Calculated properties

| crystal | symmetry | system | theory | remark | result | expt. |
|---|---|---|---|---|---|---|
| TiBrI2 | Ama2 | under uniaxial strain of +3% in the [010] direction, other dimensions fixed | r²SCAN+D3(BJ) | - | DOS near EF (about ±0.2 eV) 0.599 states/eV per atom; spin polarization around the Fermi energy 99.83 %; largest local magnetic moment (spin contribution) 0.928 μB; strain energy Es 1.779 meV atom⁻¹; σ_uniaxial (tensile > 0) 0.499 GPa | - |
| ordered Ta1.5Nb0.5O5 | P1 | - | WC | - | computed band gap 2.97 eV | - |
| AuCu3-type Al3Pu | - | +4.5% isotropic strain within the (001) plane | HSE06 hybrid DFT | doubtful: the result may have an error that comes from the set-up or the analysis | largest local magnetic moment (spin contribution) 4.762 μB | - |
| PbSnFe | Ima2 | ferromagnetic | r2SCAN meta-GGA | - | length of lattice vector a 5.421 angstrom; b-axis length 6.905 angstrom; lattice constant c 6.886 angstrom; crystallographic density Dx 9.837 g/cm³; mean nearest-neighbour (NN) spacing 2.833 angstrom | - |
| Ba3SSe2 | Immm | +1.5% shear, axes [001] and [100] | TASK | doubtful | average electron effective mass 0.43 m_0 | - |
| Na4TlCl5 | Immm | - | vdW-DF-cx | - | Debye temperature derived from elastic moduli 225.1 K | - |
| In2HgS4 | I-4 | - | PBEsol+D3 | - | mean atomic volume 24.2 Å³ per atom | In2HgS4 (Fd-3m): volume = 22.57 Å³/atom (diffraction) |
| CsNaBr2 | P4/nmm | +0.75% biaxial strain in the (001) plane | DFT (PBEsol) | doubtful | directional harmonic mean hole mass ⟨1/mh*⟩⁻¹ 1.286 m_0 | - |
| CsHBr2 | I4/mcm | - | SG4 | - | average electron effective mass 0.36 m_0 | - |
| YH3 | Pmmn | - | HSE06 hybrid DFT | - | mean atomic volume 8.7 Å³ per atom | YH3 (P-3c1): volume = 9.57 Å³/atom (diffraction) |
| WSe3O12 | C2 | - | HSE06 hybrid DFT | - | mean atomic volume 9.5 Å³ per atom | - |
| ZrFeCo4 | F-43m | -1.2% biaxial strain in the (001) plane | DFT (PBEsol) | - | magnetization M 1.23 Bohr magnetons per atom | - |
| Ba2Al2O5 | P4/mmm | at 20 GPa | HSE06 hybrid DFT | doubtful | directional harmonic mean hole mass ⟨1/mh*⟩⁻¹ 0.940 m_0 | - |
| H2Ca2O3 | P-3m1 | ε_[11-20] = -0.8%, uniaxial | rev-vdW-DF2 | - | mean atomic volume 11.9 Å³ per atom | - |
| Al2TiLa3O9 | P-3m1 | +3% isotropic strain within the (11-20) plane | MACE-MPA-0 (machine-learned potential) | - | mean atomic volume 11.9 Å³ per atom | - |
| PdPtFe6 | Fm-3m | under uniaxial strain of +1.5% in the [001] direction, other dimensions fixed | MS2 | - | DOS near EF (about ±0.2 eV) 1.016 states/eV per atom; spin polarization around the Fermi energy -69.90 %; largest local magnetic moment (spin contribution) 2.910 μB; strain energy Es 0.703 meV atom⁻¹; σ_uniaxial (tensile > 0) 1.593 GPa | - |
| ordered BeSiSb0.5As1.5 | C2 | - | HSE06 hybrid DFT | - | formation enthalpy -0.21 eV per atom | - |
| In2CuV | P4/mmm | - | DFT-LDA | - | DOS near EF (about ±0.2 eV) 0.612 states/eV per atom; average band velocity magnitude at EF 2.780 10⁵ m/s | - |
| YSiGe | P6/mmm | - | MS-PBEl | doubtful: it includes the strain energy of another functional's geometry | formation enthalpy -0.47 eV per atom | - |
| AlAg2MgBa | I-4m2 | ε_[110] = -1%, uniaxial | r2SCAN meta-GGA | - | mean lateral strain ε_lat 0.397 % | - |
| CrCs2ClBr5 | I4mm | - | PET-OMat-S (machine-learned potential) | without LO-TO splitting | top zone-centre optical mode 283 cm⁻¹ | - |
| Cu3Ti2 | P4/nmm | +2.25% shear, axes [100] and [001] | r2SCAN meta-GGA | - | DOS near EF (about ±0.2 eV) 0.341 states/eV per atom; spin polarization around the Fermi energy -1.16 %; largest local magnetic moment (spin contribution) 0.361 μB; strain energy Es 1.850 meV atom⁻¹; shear stress 1.909 GPa | - |
| SrBaKO6At | F-43m | - | DD-PBE0 | - | computed band gap 4.14 eV | - |
| NbAg3S3Te | R3m | - | r2SCAN meta-GGA | - | average electron effective mass 1.30 m_0 | - |
| Ir3Fe | I4/mmm | - | r2SCAN meta-GGA | - | DOS near EF (about ±0.2 eV) 0.667 states/eV per atom; average band velocity magnitude at EF 4.430 10⁵ m/s; spin polarization around the Fermi energy 2.84 %; Hill shear modulus 168.1 GPa; E_VRH 427.4 GPa; elastic tensor component C11 461.2 GPa | - |
| ordered In0.75Ga0.25Te0.25Se0.75 | Pm | Pm-type order, 33% pairs of dissimilar atoms | rev-vdW-DF2 | - | formation enthalpy -0.42 eV per atom | - |
| wollastonite-type CaGeO3 | - | +1.6% isotropic strain within the (001) plane | PET-OMAD-S (machine-learned potential) | - | strain energy Es 3.612 meV atom⁻¹; mean in-plane stress σ∥ (positive = tensile) 2.465 GPa | - |
| K2MgSiSe4 | I-42m | - | r2SCAN meta-GGA | without LO-TO splitting | top zone-centre optical mode 434 cm⁻¹ | - |
| nitronium nitrate (N2O5) | - | - | r²SCAN+D3(BJ) | - | average electron effective mass 7.07 m_0 | - |
| ordered In0.5Al0.5P0.75Sb0.25 | Cm | - | HSE06 hybrid DFT | - | computed band gap 1.05 eV | - |
| InIr2Y | P63/mmc | ε_[1-100] = +4.5%, uniaxial | MS-B86bl | doubtful: the average over energy may be far from the value at the Fermi level itself, and can even change the other way | DOS near EF (about ±0.2 eV) 1.060 states/eV per atom | - |
| cubic AlK3F6 | - | -2% isotropic strain within the (001) plane | G0W0+BSE | - | EB of the lowest-lying direct exciton 1.697 eV; 589 nm refractive index with excitonic contributions included 1.393 | unstrained AlK3F6 (I41/a): refractive index = 1.377 (at 589 nm) |